DFT results

With r²SCAN+D3, we obtain for α-Zn3P2 a V/N of 18 Å³ per atom. Measurements on it find a volume of 18.59 Å³/atom (diffraction).

Calculations on dolomite CaMg(CO3)2 with vdW-DF-cx yield a V/N of 11 Å³ per atom. Measurements on it find a volume of 10.67 Å³/atom (diffraction).

With r²SCANh, we obtain for Eu2O2(SO4) (space group C2/c, No. 15) a V/N of 12 Å³ per atom. As measured, Eu2O2(SO4) (C2/c) has a volume of 12.36 Å³/atom (diffraction).

With B3LYP, we obtain for Ag2MoI4O14 (space group C2/c) a V/N of 17 Å³ per atom. In the lab, it shows a volume of 14.80 Å³/atom (293 K, diffraction).

With PET-OMat (a learned potential that was trained on PBE), at its own relaxed structure and not DFT's, we obtain for NaB3O5 (space group P2_1/c, No. 14) a V/N of 12 Å³ per atom. Experiment gives NaB3O5 (P21/c) a volume of 11.12 Å³/atom (diffraction).

Calculations on cubic CaZrO3 (space group Pm-3m, No. 221) with DFT-PBE yield a V/N of 14 Å³ per atom. Experimentally, it has a volume of 12.99 Å³/atom (diffraction).

With vdW-DF2, we obtain for A15 Nb3Pb (space group Pm-3n) a V/N of 21 Å³ per atom. When it is measured, the volume is 18.96 Å³/atom (diffraction).

With rVV10, we obtain for Li2EuGeS4 (space group I-42m, No. 121) a V/N of 21 Å³ per atom.

Calculations on Pb2V2O5(SeO3)2 (space group P-1, No. 2) with DFT-PBEsol yield a V/N of 14 Å³ per atom. Measurements on Pb2V2O5(SeO3)2 (P-1) find a volume of 14.04 Å³/atom (293 K, diffraction).

Calculations on P2Se5 (space group P2_1/c, No. 14) with DFT-HSE06 yield a V/N of 33 Å³ per atom. In the lab, it shows a volume of 26.97 Å³/atom (295 K, diffraction).

Calculations on rock-salt YS with DFT-PBEsol yield a V/N of 20 Å³ per atom. When YS (Fm-3m) is measured, the volume is 20.65 Å³/atom (diffraction).

Calculations on K3GdF6 (space group P2_1/c, No. 14) with revPBE+D3 yield a V/N of 20 Å³ per atom.